First-principles data

1. GaRu2W [P4/mmm]: vdW-DF3-opt1 volume per atom 14.0 Å^3/atom
2. PbSi4C5 [I-4]: HSE06 calculated smallest direct gap 3.269 eV
3. Sn2YCa [Amm2]: PBEsol electron-phonon resistivity at 300 K 41.2 μΩ cm
4. Ni2Rh3TiHf2B [Amm2]: PBEsol polycrystalline longitudinal elastic wave velocity v_l 5.587 km s⁻¹, polycrystalline transverse sound velocity 3.016 km s⁻¹, Debye temperature Θ_D from the average sound velocity 421.6 K
5. CsRbI2Se6 [Pm]: LAK conduction-band effective mass 0.40 mₑ
6. Mn3HgSTe3 [C2]: PBEsol+U conduction-band effective mass 0.16 mₑ
7. Cd2B [P-3m1]: PET-OMat-S (machine-learned potential) compression modulus 70 GPa
8. Ga3PAs2 [P3m1]: PBEsol calculated smallest direct gap 0.760 eV
9. V2In3 [C2/m]: HSE12 calculated band-gap energy 0.00 eV
10. AlGaIn3As5 [Cm]: MACE-MPA-0 (machine-learned potential) Debye temperature Θ_D from the average sound velocity 245.7 K
11. BaGeN [R-3m]: r2SCAN heat of formation 0.26 eV per atom
12. fcc Pd: WC average DOS within approximately ±0.2 eV of the Fermi level 2.226 states/eV per atom, ⟨v_F⟩ 2.933 10⁵ m/s
13. zinc-blende BiIn: PBEsol volume per atom 38.0 Å^3/atom; vs experiment: BiIn (P4/nmm): volume = 29.88 Å³/atom (diffraction)
14. VTi2 [Cmcm]: r2SCAN+SOC average DOS within approximately ±0.2 eV of the Fermi level 1.212 states/eV per atom
15. Sn2Mn2Ca [I4/mmm]: PBEsol average DOS within approximately ±0.2 eV of the Fermi level 0.601 states/eV per atom, maximum local spin moment 3.343 μ_B
16. wurtzite MgTe: TM calculated smallest direct gap 2.852 eV; vs experiment: band gap = 3.49 eV (β, wurtzite, direct)
17. CuGeBiTe [R3m]: SevenNet-0 (machine-learned potential) (remark: without LO-TO splitting) highest phonon wavenumber at q = 0 (without LO–TO splitting) 186 cm-1
18. KRbCs2Cl4 [P2/m]: PBEsol+D3(BJ) calculated band-gap energy 5.16 eV
19. ZnFeSe2 [P-4m2]: PBEsol+DMFT (remark: not the ground state) maximum long-time d-shell magnetic moment in the paramagnetic phase 3.094 μ_B, maximum equal-time d-shell moment 3.187 μ_B
20. fcc Ir: PBEsol compression modulus 391 GPa; vs experiment: bulk modulus = 370.37 GPa (cubic, 298 K)
21. TlAgTe [Pnma]: PBEsol heat of formation -0.17 eV per atom; vs experiment: formation enthalpy = -64 kJ/mol (at 298 K, by electromotive force measurements)
22. Li2RbCsS2 [P4mm]: PBEsol conduction-band effective mass 0.32 mₑ
23. AlCd2NaS4 [I-42m]: AK13 harmonic mean of the directional hole effective masses 1.137 mₑ
24. Ti4Pt4In2BiSb [I-4], +1.5% uniaxial strain along [110]: PBEsol (remark: doubtful) ⟨ε_∞⟩ 22.27, zero-frequency electronic refractive index (directional average) 4.719